1. YGaCu2O4 (No. 44): SevenNet-l3i5 (machine-learned potential) incompressibility 127 GPa
2. γ-H4NBr: r²SCAN+D3(BJ) incompressibility 18 GPa [measured: H4NBr (solid, Pm-3m): bulk modulus = 16.6 GPa]
3. Ag7Au2Cu (No. 6): PET-OMat-S (machine-learned potential) incompressibility 97 GPa
4. Rb2NaP (P63/mmc): PET-OMAD-S (machine-learned potential) incompressibility 15 GPa
5. Cu3In2 (No. 164): GGA-PBEsol incompressibility 103 GPa
6. Nb8Mo6FeNi (No. 69): MACE-MPA-0 (machine-learned potential) incompressibility 229 GPa
7. InAl5N3As3 (No. 8): SevenNet-0 (machine-learned potential) incompressibility 87 GPa
8. Sc6Al2O (No. 225): r²SCAN incompressibility 84 GPa
9. Ba4In2Te5Se3 (No. 1): PET-OMAD-S (machine-learned potential) incompressibility 27 GPa
10. Sn4Si3Ge (No. 156): MACE-MPA-0 (machine-learned potential) incompressibility 56 GPa
11. Cd2Hg4S5Te (P3): Stillinger-Weber (force field) incompressibility 61 GPa
12. In4Bi3SbO8 (R-3m): SevenNet-0 (machine-learned potential) incompressibility 101 GPa
13. Ti2NiSi2 (P4/mbm): HSE incompressibility 177 GPa
14. Hg2Zn2S3Se (No. 8): SevenNet-0 (machine-learned potential) incompressibility 52 GPa
15. InTeS (No. 14): GGA-PBEsol incompressibility 37 GPa
16. NaCu3Hg2Ge2S8 (No. 5): PET-MAD-S 1.6 (machine-learned potential) incompressibility 62 GPa
17. SrCO3 (P21/m): GGA-PBEsol incompressibility 62 GPa [measured: SrCO3 (Pnma): bulk modulus = 62 GPa (powder, high-pressure X-ray diffraction)]
18. Ti3Nb2W2N7 (No. 156): MACE-MPA-0 (machine-learned potential) incompressibility 355 GPa
19. CsRb2Ag3Bi2 (No. 166): PET-MAD-S 1.6 (machine-learned potential) incompressibility 16 GPa
20. RhCoPt2 (No. 166): PET-OMat-S (machine-learned potential) incompressibility 211 GPa
21. Cu2CoIrS4 (No. 6): r²SCAN incompressibility 111 GPa
22. Au8Ag3Al2 (No. 65): MACE-MPA-0 (machine-learned potential) incompressibility 70 GPa
23. Fe4Pt4Pd2MnNi5 (No. 10): PET-OMat-S (machine-learned potential) incompressibility 170 GPa
24. Ta3Pt4 (No. 139): GGA-PBEsol incompressibility 264 GPa
25. VMoF6 (R-3): PET-OMat-S (machine-learned potential) incompressibility 14 GPa
26. Ga8PAs6Sb (No. 8): MACE-MPA-0 (machine-learned potential) incompressibility 62 GPa
27. Pd4Ge (Cmmm): PET-MAD-S 1.6 (machine-learned potential) incompressibility 148 GPa
28. H4NI (No. 129): r²SCAN+D3(BJ) incompressibility 14 GPa [measured: H4NI (8-coordinate, Pm-3m): bulk modulus = 18.8 GPa (8-coordinate polymorph)]
29. Nb5W3 (No. 123): PET-OMat-S (machine-learned potential) incompressibility 207 GPa
30. Co4PtNi8 (No. 12): SevenNet-0 (machine-learned potential) incompressibility 234 GPa
31. CoNiGeSi (No. 25): PET-OMat-S (machine-learned potential) (remark: doubtful: it relaxed to a cell whose proportions differ from the given one's by over 8%) incompressibility 165 GPa
32. Li4Y3LuPt4Ge4 (P-43m): PET-OMAD-S (machine-learned potential) incompressibility 107 GPa